First-principles data

* (11-20)-oriented In2PAs surface (P3m1), d_slab = 8.4 Å: PBEsol E_vac − E_VBM 5.25 eV
* Ge5SiAsP5 (Cm), sheet, 3 layers: PBEsol+D3(BJ) (remark: doubtful) E_vac − E_VBM 4.96 eV
* (010)-oriented In2AlP3 surface (Imm2), d_slab = 6.1 Å: PBEsol E_vac − E_VBM 5.26 eV
* (001)-oriented rock-salt scandium mononitride surface (Fm-3m), d_slab = 11.3 Å: PBE E_vac − E_VBM 3.56 eV
* (100)-oriented InAlO3 surface (C2/m), d_slab = 12.6 Å: PBE0@PBE E_vac − E_VBM 8.22 eV
* rutile TiO2 (P42/mnm), (001) surface, 8.9 Å film: PBEsol E_vac − E_VBM 6.44 eV; vs experiment: ionisation energy 7.36 eV (single crystal, (001) face, photoelectron spectroscopy)
* (110)-oriented chalcopyrite copper gallium selenide surface, d_slab = 5.9 Å: PBEsol E_vac − E_VBM 5.32 eV
* LaAsTe (Pnma), (010) surface, 4.1 Å film: PBEsol E_vac − E_VBM 4.90 eV